{"compound": "GaAl3", "space_group": "Cmmm", "method": "GGA-PBEsol", "a-axis length [Å]": 5.672, "cell length b [Å]": 8.118, "lattice constant c [Å]": 2.846, "D_calc [g cm⁻³]": 3.818, "mean NN distance [Å]": 2.836, "average nearest-neighbor distance around Ga (CN = 12) [Å]": 2.851}
{"compound": "VCo4Ni3Si4", "space_group": "Pm", "method": "GGA-PBEsol", "a-axis length [Å]": 4.921, "cell length b [Å]": 3.652, "lattice constant c [Å]": 7.171}
{"compound": "Tl3AsSe3", "space_group": "R3m", "method": "r²SCAN", "a-axis length [Å]": 10.08, "lattice constant c [Å]": 7.191, "D_calc [g cm⁻³]": 7.284, "mean NN distance [Å]": 2.733, "mean nearest-neighbour distance of Se [Å]": 2.402, "observed": "a = 9.8, c = 7.08 Å, density = 7.7 g/cm³"}
{"compound": "ZrTe2", "space_group": "P-3m1", "method": "PBE+D3(BJ)", "a-axis length [Å]": 3.876, "lattice constant c [Å]": 6.540, "D_calc [g cm⁻³]": 6.762, "mean NN distance [Å]": 2.887, "average interlayer spacing [Å]": 6.540, "observed": "a = 3.95, c = 6.63 Å (octahedral coordination), density = 6.38 g/cm³"}
{"compound": "orthorhombic strontium hafnate", "space_group": "Pnma", "method": "r²SCAN", "a-axis length [Å]": 5.798, "cell length b [Å]": 8.165, "lattice constant c [Å]": 5.769, "observed": "a = 4.069 Å (perovskite, on the paper's own axes)"}
{"compound": "cubic CuTi2S4", "method": "GGA-PBEsol", "a-axis length [Å]": 9.874, "observed": "a = 10.006 Å (293 K, diffraction)"}
{"compound": "NbMo3CN3", "space_group": "P3m1", "method": "GGA-PBEsol", "a-axis length [Å]": 2.874, "lattice constant c [Å]": 11.37}
{"compound": "AuCuAl4", "space_group": "Cmme", "system": "point defect Cd_Al (next to 11 Al and 4 Cu), 12.5% Cd doping", "method": "GGA-PBEsol", "a-axis length [Å]": 5.182, "cell length b [Å]": 8.713, "lattice constant c [Å]": 8.710, "⟨d⟩ from the doped site to its 15 NNs [Å]": 3.003, "relative change in mean atomic volume [%]": 2.774}
{"compound": "W7Mo", "space_group": "C2/m", "system": "Ta substituting for W (site 3 of 4), 1 in 21", "method": "r²SCAN", "a-axis length [Å]": 10.04, "cell length b [Å]": 3.174, "lattice constant c [Å]": 8.979, "⟨d⟩ from the doped site to its 8 NNs [Å]": 2.766, "relative change in mean atomic volume [%]": 0.403}
{"compound": "VOF", "space_group": "R-3m", "system": "Pb substituting for V, 1 in 8", "method": "GGA-PBEsol", "a-axis length [Å]": 3.356, "lattice constant c [Å]": 20.61, "⟨d⟩ from the doped site to its 8 NNs [Å]": 2.475, "relative change in mean atomic volume [%]": 17.24}
{"compound": "chalcopyrite CuBS2", "system": "point defect Si_B, (001) biaxial strain ε_∥ = +0.5% (ordered-cell indexing), 25% Si", "method": "GGA-PBEsol", "a-axis length [Å]": 4.963, "lattice constant c [Å]": 9.457, "⟨d⟩ from the doped site to its 4 NNs [Å]": 2.189, "relative change in mean atomic volume [%]": 5.026}
{"compound": "PtNiSi2", "space_group": "Pmc21", "system": "point defect Pd_Ni, 1 in every 8 substituted", "method": "GGA-PBE", "a-axis length [Å]": 3.500, "cell length b [Å]": 5.882, "lattice constant c [Å]": 5.426, "⟨d⟩ from the doped site to its 10 NNs [Å]": 2.621, "relative change in mean atomic volume [%]": 1.406}
{"compound": "Hf2TiS3Se3", "space_group": "P3m1", "system": "point defect I_Se (site 1 of 3), 1 in every 12 substituted", "method": "PBE+D3(BJ)", "a-axis length [Å]": 3.610, "lattice constant c [Å]": 17.70, "⟨d⟩ from the doped site to its 3 NNs [Å]": 2.842, "relative change in mean atomic volume [%]": 1.805}
{"compound": "FeNi2", "space_group": "I4/mmm", "system": "point defect Pt_Fe, 1 in every 9 substituted", "method": "GGA-PBE", "a-axis length [Å]": 2.532, "lattice constant c [Å]": 10.65, "⟨d⟩ from the doped site to its 12 NNs [Å]": 2.560, "relative change in mean atomic volume [%]": 1.688}
{"compound": "NbCoTe2", "system": "2D form", "method": "GGA-PBEsol", "a-axis length [Å]": 6.245, "cell length b [Å]": 7.632, "vertical height h between the lowest and highest atoms [Å]": 4.665}
{"compound": "Ni2GeSi", "space_group": "Pmn21", "method": "GGA-PBEsol", "a-axis length [Å]": 3.357, "cell length b [Å]": 5.259, "lattice constant c [Å]": 5.650, "D_calc [g cm⁻³]": 7.263, "mean NN distance [Å]": 2.296, "separation of the closest pair of atoms [Å]": 2.256}
{"compound": "LiHg3", "space_group": "P63/mmc", "system": "point defect Cd_Li, +1.2% (0001) epitaxial strain, dopant fraction 1/6", "method": "GGA-PBEsol", "a-axis length [Å]": 6.318, "lattice constant c [Å]": 4.780, "⟨d⟩ from the doped site to its 12 NNs [Å]": 3.113, "relative change in mean atomic volume [%]": 1.481}
{"compound": "Sc3InN4", "space_group": "R-3m", "method": "GGA-PBEsol", "a-axis length [Å]": 3.203, "lattice constant c [Å]": 31.05}
{"compound": "aluminum antimonide", "space_group": "F-43m", "method": "GGA-PBE", "a-axis length [Å]": 6.225, "D_calc [g cm⁻³]": 4.096, "mean NN distance [Å]": 2.695, "average nearest-neighbor distance around Al (CN = 4) [Å]": 2.695, "observed": "a = 6.13 Å (zincblende, 293 K), density = 4.218 g/cm³ (sphalerite)"}
{"compound": "MgCdTe2", "space_group": "I-42d", "method": "GGA-PBEsol", "a-axis length [Å]": 6.460, "lattice constant c [Å]": 12.95, "D_calc [g cm⁻³]": 4.815, "mean NN distance [Å]": 2.793, "separation of the closest pair of atoms [Å]": 2.786}
{"compound": "Zr4CdAlC2", "space_group": "P-6m2", "system": "Sn substituting for Al, under -0.75% of biaxial strain in the (0001) plane, 1 in 4", "method": "GGA-PBE", "a-axis length [Å]": 3.296, "lattice constant c [Å]": 15.11, "⟨d⟩ from the doped site to its 12 NNs [Å]": 3.191, "relative change in mean atomic volume [%]": 0.217}
{"compound": "PbSnSe2", "space_group": "R-3m", "method": "GGA-PBE", "a-axis length [Å]": 4.343, "lattice constant c [Å]": 21.27}
{"compound": "tantalum pentoxide", "space_group": "C2/m", "system": "point defect N_O (site 2 of 3), 1 in every 20 substituted", "method": "GGA-PBEsol", "a-axis length [Å]": 8.597, "cell length b [Å]": 6.731, "lattice constant c [Å]": 5.800, "⟨d⟩ from the doped site to its 2 NNs [Å]": 1.957, "relative change in mean atomic volume [%]": 0.844}
{"compound": "VReS4", "space_group": "P-6m2", "method": "PBE+D3(BJ)", "a-axis length [Å]": 3.133, "lattice constant c [Å]": 11.42}